First-principles data

With EAM (force field), we obtain for Co4 Mo1 Ti1 (F-43m) a compression modulus of 166 GPa. Calculations on As1 Li6 O8 P1 (P23) with SevenNet-l3i5 (machine-learned potential) yield a compression modulus of 63 GPa. With PET-MAD-S 1.6+D3(BJ) (machine-learned potential), we obtain for Zn2NCl (P3m1) a compression modulus of 59 GPa. Calculations on Tl2As2SnS6 (P-3) with PET-MAD-S 1.6 (machine-learned potential) yield a compression modulus of 30 GPa. Calculations on Br6 Cd1 Hf1 (R3) with PBE+D3(BJ) yield a compression modulus of 13 GPa. With PBE, we obtain for L12 Ag3Mg (Pm-3m) a compression modulus of 78 GPa. Calculations on Cd3 Se2 Sn1 Te2 (C2/m) with MACE-MPA-0 (machine-learned potential) yield a compression modulus of 32 GPa. Calculations on WN (tungsten mononitride) (P63mc) with PBEsol yield a compression modulus of 322 GPa. In experiments on WN (P-6m2), the bulk modulus is 342 GPa (powder, hydrostatic volume compression). Calculations on N3 Ta2 W1 (R32) with LDA yield a compression modulus of 396 GPa. With LDA, we obtain for B1 Ga1 P2 (R3m) a compression modulus of 116 GPa. With PBE, we obtain for Ba6 O2 Pb1 Sn1 (Fm-3m) a compression modulus of 36 GPa. Calculations on Si7Ge (P-43m) with LDA yield a compression modulus of 90 GPa. With PBE, we obtain for B20 nickel monosilicide (P213) a compression modulus of 180 GPa. Measurements on NiSi (P213) find a bulk modulus of 161 GPa (powder, diamond anvil cell XRD at room temperature). Calculations on Ag1 Cl2 Li1 (P3m1) with PBE yield a compression modulus of 24 GPa. Calculations on KLaZr2O6 (P4/mmm) with MACE-MPA-0 (machine-learned potential) yield a compression modulus of 164 GPa. Calculations on La1 Ru6 Si4 Y1 (Pmmm) with PET-OMat-S (machine-learned potential) yield a compression modulus of 173 GPa. With PBE, we obtain for MgMnTe2 (P-4m2) a compression modulus of 36 GPa. Calculations on B2 TiRu with PBE yield a compression modulus of 215 GPa. With PET-MAD-S 1.6 (machine-learned potential), we obtain for Nb1 P1 S5 (Pm) (remark: doubtful: it relaxed to a cell whose proportions differ from the given one's by over 8%) a compression modulus of 11 GPa. Calculations on Al12 Mo1 Ti2 W1 (P4/mmm) with EAM (force field) (remark: doubtful: it relaxed to a cell whose proportions differ from the given one's by over 8%) yield a compression modulus of 64 GPa. With PBEsol, we obtain for cubic PZO (Pm-3m) a compression modulus of 173 GPa. In experiments on PbZrO3 (orthorhombic (I), Pbam), the bulk modulus is 154 GPa (K0' fixed at 4, Birch-Murnaghan fit, X-ray diffraction). Calculations on La2 O6 Sc1 Y1 (P21/c) with MACE-MPA-0 (machine-learned potential) yield a compression modulus of 146 GPa. Calculations on Al5 As2 P3 (R3m) with PET-OMat-S (machine-learned potential) yield a compression modulus of 75 GPa. Calculations on Al1 Co1 Cu1 (P3m1) with EAM (force field) (remark: doubtful: it relaxed to a cell whose proportions differ from the given one's by over 8%) yield a compression modulus of 83 GPa. With PET-MAD-S 1.6 (machine-learned potential), we obtain for I2 K1 Na1 (R-3m) a compression modulus of 15 GPa. Calculations on Cu (Fm-3m) with PBEsol yield a compression modulus of 162 GPa. When Cu (Fm-3m) is measured, the bulk modulus is 140 GPa (cold-drawn). With MACE-MPA-0 (machine-learned potential), we obtain for L12 ScPt3 (Pm-3m) a compression modulus of 193 GPa. With LDA, we obtain for wurtzite gallium(III) arsenide a compression modulus of 76 GPa. Measurements on GaAs (zincblende, F-43m) find a bulk modulus of 77 GPa. With MACE-MPA-0 (machine-learned potential), we obtain for MoRuNi2 (Pmmm) a compression modulus of 255 GPa. With PET-OMAD-S (machine-learned potential), we obtain for Hg3S2Se (P3m1) a compression modulus of 54 GPa. Calculations on NiAs-type AlP (P63/mmc) with PBEsol yield a compression modulus of 110 GPa. Measurements on AlP (F-43m) find a bulk modulus of 95 GPa. With MACE-MPA-0 (machine-learned potential), we obtain for Ni7Al2Si2 (P-6m2) a compression modulus of 165 GPa.